In experiments on CdO (Fm-3m), the volume is 12.95 Å³/atom (diffraction).
Q: What does r2SCAN+D4 give for the cadmium oxide CdO (P4_2/mnm, no. 136)?
A: The V/N is 17 Å³ per atom.